Calculated properties

[vdW-DF] Li2RhAl (space group #216), +1.2% strain applied along the [110] axis: V/N = 14.2 A^3/atom [experimental value: unstrained Li2RhAl (F-43m): volume 13.57 Å³/atom (diffraction)]
[DFT (PBE)] SnGe (space group #194), 6 GPa: V/N = 22.5 A^3/atom
[DFT (PBEsol)] NiSi (space group #59), 8 GPa: V/N = 10.8 A^3/atom [experimental value: NiSi (Pnma) at ambient pressure: volume 12.15 Å³/atom (diffraction)]
[Vashishta (force field)] 4H-SiC, +1.6% strain applied along the [1-100] axis: V/N = 10.4 A^3/atom [experimental value: unstrained SiC (R3m): volume 10.33 Å³/atom (diffraction)]